Computed values

[GLLB-SC] orthorhombic InVO₄ (indium vanadate) [Cmcm, orthorhombic], +1.5% biaxial strain in the (100) plane: calculated Eg^dir = 5.001 eV
[r2SCAN] tetragonal Li₃NbO₄ (lithium orthoniobate) [I4/mmm, tetragonal], at 6 GPa: cell volume per atom = 8 Å³/atom [expt.: Li3NbO4 (C2/m) at ambient pressure: volume 9.48 Å³/atom (300 K, diffraction)]
[HSEsol] Lu2RuP [Amm2], on the lattice of La2RuP: calculated bandgap energy = 0.0 eV
[r2SCAN] orthorhombic SrCaHgF₆ [Imm2, orthorhombic]: cell volume per atom = 15 Å³/atom
[PET-OMat-S (machine-learned potential)] trigonal KNaTeBr₆ [P312, trigonal]: arithmetic mean of the Voigt and Reuss shear moduli = 3.26 GPa, Hill-averaged Young's modulus = 8.68 GPa, elastic constant C11 = 16.04 GPa, elastic constant C12 = 8.74 GPa, elastic constant C13 = 5.84 GPa, elastic constant C33 = 8.91 GPa
[PBEsol] YTiP2 [R-3m]: incompressibility = 117 GPa
[TM] Sc2HfPt2 [P-3m1]: calculated bandgap energy = 0.0 eV
[CHGNet 0.3.0 (machine-learned potential)] monoclinic Ba₂AuIn₃ [Cm, monoclinic]: cell volume per atom = 32 Å³/atom
[PET-MAD-S 1.6 (machine-learned potential)] hexagonal ScPtSn [P6₃mc, hexagonal]: cell volume per atom = 20 Å³/atom [expt.: ScPtSn (P-62c): volume 19.13 Å³/atom (diffraction)]
[r2SCAN+rVV10] rhombohedral Ir₄Ni [R3̄m, rhombohedral], -3% biaxial strain in the (0001) plane: cell volume per atom = 13 Å³/atom
[PET-OMat-S+D3(BJ) (machine-learned potential)] Sb3ScSe2S2Te2 [Cm]: E_form = -0.6 eV atom⁻¹
[LDA] tetragonal AgCu₂GaS₄ [I4̄2m, tetragonal]: DOS within ~0.2 eV of EF = 0.670 states/eV per atom